Calculated properties

PET-MAD-S 1.6 (machine-learned potential) run on CuInTe2 [P3m1] finished: bulk modulus B = 45 GPa; vs observed: CuInTe2 (chalcopyrite, I-42d): bulk modulus = 45.4 GPa
PET-OMat-S (machine-learned potential) run on AgPt3 [Pm-3m], at the lattice parameters of CuPt3 finished: bulk modulus B = 297 GPa
PET-OMAD-S (machine-learned potential) run on LuGaSn [Imma] finished: bulk modulus B = 67 GPa
DFT-LDA run on antifluorite Mg2Ge [Fm-3m], at the lattice parameters of Mg2Si finished: bulk modulus B = 59 GPa; vs observed: unstrained Mg2Ge (Fm-3m): bulk modulus = 54.6 GPa (single crystal, from measured single-crystal elastic constants)
PET-OMAD-S (machine-learned potential) run on CaZn2Ga2 [P4/nmm] finished: bulk modulus B = 60 GPa
DFT (PBEsol) run on tetragonal InTe [I4/mcm] finished: bulk modulus B = 26 GPa; vs observed: bulk modulus = 28.7 GPa (high-pressure diffraction)
MACE-MPA-0 (machine-learned potential) run on Th2SbO2I [P4mm], at the lattice parameters of Th2AsO2I finished: bulk modulus B = 119 GPa
PET-MAD-S 1.6 (machine-learned potential) run on Ga2AlN3 [P3m1] finished: bulk modulus B = 195 GPa
MEAM (force field) run on Ni [Fm-3m] finished: bulk modulus B = 186 GPa; vs observed: bulk modulus = 186 GPa (fcc)
GFN1-xTB (tight binding) run on Bi3Te2Se [P3m1] finished: bulk modulus B = 64 GPa
PET-OMat-S (machine-learned potential) run on Pd4C [Pm-3m] finished: bulk modulus B = 174 GPa
r2SCAN meta-GGA run on MgZnO2 [R-3m] finished: bulk modulus B = 179 GPa
MACE-MPA-0 (machine-learned potential) run on SiGe5Sb8 [Pm] finished: bulk modulus B = 20 GPa
PET-OMAD-S (machine-learned potential) run on Ge5HfN8 [Pm] finished: bulk modulus B = 149 GPa
PET-OMat-S (machine-learned potential) run on Mn3Co6Ga2Sb [P-3m1] finished: bulk modulus B = 183 GPa
GFN1-xTB (tight binding) run on InGa4AlAs6 [P3m1] finished: bulk modulus B = 60 GPa
MACE-MPA-0 (machine-learned potential) run on Mn2ZrPbO6 [R3] finished: bulk modulus B = 118 GPa
PET-MAD-S 1.6 (machine-learned potential) run on Zr2Nb3N5 [R-3m] finished: bulk modulus B = 232 GPa
PET-OMAD-S (machine-learned potential) run on TiVRe [Imma] finished: bulk modulus B = 197 GPa
MACE-MPA-0 (machine-learned potential) run on ZrPt7Si8 [Pm] finished: bulk modulus B = 172 GPa
DFT (PBEsol) run on Ga2PSb [P3m1] finished: bulk modulus B = 62 GPa
MACE-MPA-0 (machine-learned potential) run on Mg2CdZn2Se5 [R3m] finished: bulk modulus B = 48 GPa
DFT (PBEsol) run on Li3As [P63/mmc] finished: bulk modulus B = 36 GPa
DFT-LDA run on B2NP [P3m1] finished: bulk modulus B = 230 GPa